Calculated properties

Task: estimate the MACE-MPA-0 (machine-learned potential) result for PdAgCu3 (space group C2/c).
Answer: lowest Γ-point phonon frequency excluding acoustic modes (imaginary reported as negative) 40.01 1/cm

Task: estimate the HSE06 result for RbAsI4O12 (space group C2).
Answer: calculated Eg^dir 4.488 eV

Task: estimate the r²SCAN result for V10Ru (space group C2/m) (+1% biaxial strain parallel to (001)).
Answer: largest V–ligand distance in the first coordination shell 2.632 Å and εzz (z normal to the (001) plane) -1.469 %

Q: What does GAM give for B2 PdIn (+2.4% biaxial strain parallel to (110))?
A: The volume is 19 Å³ per atom.

Task: estimate the PBEsol result for NiPtBi3 (space group P2_1/m) (under 4 GPa pressure).
Answer: volume 22 Å³ per atom

Q: What does HSE06 give for PbCd3Te4 (space group R3m)?
A: The formation energy from the elements is -0.5 eV atom⁻¹.

Task: estimate the PBEsol result for LaBaO2Br (space group I4mm).
Answer: volume 23 Å³ per atom

Q: What does HSE06 give for TiCr2S6 (space group C2/m) (+1.5% uniaxial strain along [010])?
A: The calculated Eg is 0.0 eV.

Q: What does HSE06+BSE give for C6H16O14 (space group P-1) (at 4 GPa)?
A: The lowest direct exciton binding energy is 1.240 eV and the refractive index at λ = 589 nm from the Bethe–Salpeter equation is 1.672.

Q: What does LAK give for InS (space group I4/mmm) (at 1.5 GPa)?
A: The calculated Eg is 0.6 eV.
In the lab, InS (Pnnm) at ambient pressure shows a band gap of 1.9 eV (single crystal, 300 K, optical measurements).

Q: What does SevenNet-l3i5 (machine-learned potential) give for Sr3Ta2TiO9 (space group P-3m1)?
A: The isotropic shear modulus μ (Hill approximation) is 72.19 GPa, the Young's modulus (Voigt–Reuss–Hill average) is 188.7 GPa, the elastic stiffness coefficient c11 is 253.8 GPa, the elastic stiffness coefficient c12 is 109.7 GPa, the elastic stiffness coefficient c13 is 125.7 GPa and the elastic stiffness coefficient c33 is 239.3 GPa.

Task: estimate the mBEEF result for LuSc5Se4Te4 (space group P-1).
Answer: N(E) within ~0.4 eV of EF 0.458 states/eV per atom

Q: What does HSE06 give for CrGa3 (space group I4/mmm) (remark: not the ground state; doubtful)?
A: The formation energy from the elements is 0.0 eV atom⁻¹.

Q: What does HSE06 give for A-type Dy2O3?
A: The highest spin magnetic moment among all atomic sites is 4.913 μ_B.

Q: What does PET-MAD-S 1.6 (machine-learned potential) give for TiTaRe3 (space group Fmm2) (-3.6% biaxial strain parallel to (001))?
A: The strain energy is 47.76 meV/atom and the mean in-plane stress σ∥ (positive = tensile) is -15.40 GPa.

Task: estimate the optB86b-vdW result for Hf2Ti2NbN5 (space group R-3m).
Answer: N(E) within ~0.2 eV of EF 0.356 states/eV per atom